- AgCuSnBi (space group Pmm2): PBE lowest Γ-point phonon frequency excluding acoustic modes (imaginary reported as negative) 29.66 cm⁻¹
- KSrCO3F (space group P-6m2), +1.5% uniaxial strain along [0001]: GW (G₀W₀@PBE) computed minimum direct energy gap 6.756 eV [experiment: unstrained KSrCO3F (P-6m2): optical gap = 6.36 eV (single crystal, UV transmission cut-off wavelength)]
- GeSi2N4 (space group P21/m), +1.6% biaxial strain in the (001) plane, other dimensions held: HSE06@PBE computed E_gap 4.50 eV
- Sc3InGa2N6 (space group P3m1), -2.4% biaxial strain in the (0001) plane: r2SCAN strain perpendicular to the (0001) plane 1.095 %
- AlPt3 (space group Pm-3m), on the lattice of MnPt3: MACE-MPA-0 (machine-learned potential) isotropic aggregate VP 4.502 km/s, polycrystalline shear wave velocity 2.244 km/s, θD from elastic constants 302.8 K
- In4GaPAs4 (space group I4mm): PBE formation enthalpy -0.01 eV/atom
- Sr2PbTiO6 (space group P4mm): GLLB-SC computed minimum direct energy gap 2.764 eV
- Zn6SeTe5 (space group P3m1), -1% uniaxial strain along [1-100]: Stillinger-Weber (force field) average volume per atom 27.3 Å3/atom
- beta-FeB (space group Pnma), +2.25% uniaxial strain along [010]: PBE computed E_gap 0.00 eV [experiment: unstrained FeB (Pnma): band gap = 0 eV (a metal, no gap)]
- KLaHf2O6 (space group P4/mmm): PBEsol a 4.064 Å, lattice parameter c 8.221 Å, ρ_calc 7.717 g/cm³, mean nearest-neighbour distance 2.197 Å
- Na4Mn4PAs3 (space group P4mm), +1.6% biaxial strain in the (100) plane, other dimensions held: PBEsol (remark: doubtful: the gap is so narrow that the bands may be crossed or inverted) computed minimum direct energy gap 0.270 eV
- ScZnInC2 (space group P-4m2): HSE06 computed minimum direct energy gap 1.285 eV
- β-brass (CuZn) (space group Pm-3m): rVV10 density of states N(E) averaged over approximately EF ± 0.2 eV 0.254 states/eV per atom, average vF 12.83 10⁵ m/s
- WSiC2 (space group Pmn21), +1.5% biaxial strain in the (010) plane: r2SCAN density of states N(E) averaged over approximately EF ± 0.2 eV 0.428 states/eV per atom
- MgZnSe2 (space group P3m1): SevenNet-l3i5 (machine-learned potential) C44 14.53 GPa, Poisson's ratio νH in the Hill approximation 0.341, isotropic aggregate VP 4.202 km/s, polycrystalline shear wave velocity 2.065 km/s, θD from elastic constants 234.9 K
- M'-GdTaO4: PBE+U formation enthalpy -3.70 eV/atom
- Hf2ZrTiSi4 (space group Pm), -1.6% biaxial strain in the (010) plane: r2SCAN largest Si–ligand distance in the first coordination shell 2.854 Å, strain perpendicular to the (010) plane 1.190 %
- pyrochlore La2Hf2O7 (space group Fd-3m): PBEsol computed minimum direct energy gap 4.335 eV
- WP (space group P-6m2), at 10 GPa: WC density of states N(E) averaged over approximately EF ± 0.2 eV 0.362 states/eV per atom, average vF 7.131 10⁵ m/s
- Sr2AlBiO6 (space group Fm-3m), at 3 GPa: MACE-MPA-0 (machine-learned potential) average volume per atom 12.9 Å3/atom
- GaAl4P5 (space group I-4m2), -0.5% biaxial strain in the (001) plane: HSE06 computed E_gap 2.35 eV
- anatase TiO2 (space group I41/amd), at 12 GPa: rSCAN average volume per atom 10.8 Å3/atom [experiment: TiO2 (I41/amd) at ambient pressure: volume = 11.36 Å³/atom (diffraction)]
- Co2Si (space group P63/mmc): LAK density of states N(E) averaged over approximately EF ± 0.2 eV 0.678 states/eV per atom
- rutile SnO2, +2% biaxial strain in the (001) plane: rigid-ion Morse (force field) (remark: without LO-TO splitting) maximum zone-center phonon frequency (no LO-TO splitting) 812 cm⁻¹ [experiment: unstrained SnO2 (rutile, P42/mnm): highest zone-centre phonon = 777 cm⁻¹ (single crystal, B2g mode)]